Calculated properties

When Bi8Ir7SbO32 in P1 is calculated with r2SCANh, the calculated band gap is 0.42 eV. When the trigonal Nd₃P₂Te(101̄3) surface in P3̄m1 is calculated with r2SCAN, the work function is 3.43 eV. We ran an estimate of Ce³⁺'s light (PBEsol ΔSCF and a learned potential's force constants, scaled to measurement) on triclinic Gd₂B₄O₉ in P1̄ and found that its estimated energy of Ce³⁺'s 5d-4f emission is 3.81 eV. We ran r2SCAN on orthorhombic AlPt₅Mn₂ in Pbam and found that its formation energy is -0.77 eV per atom.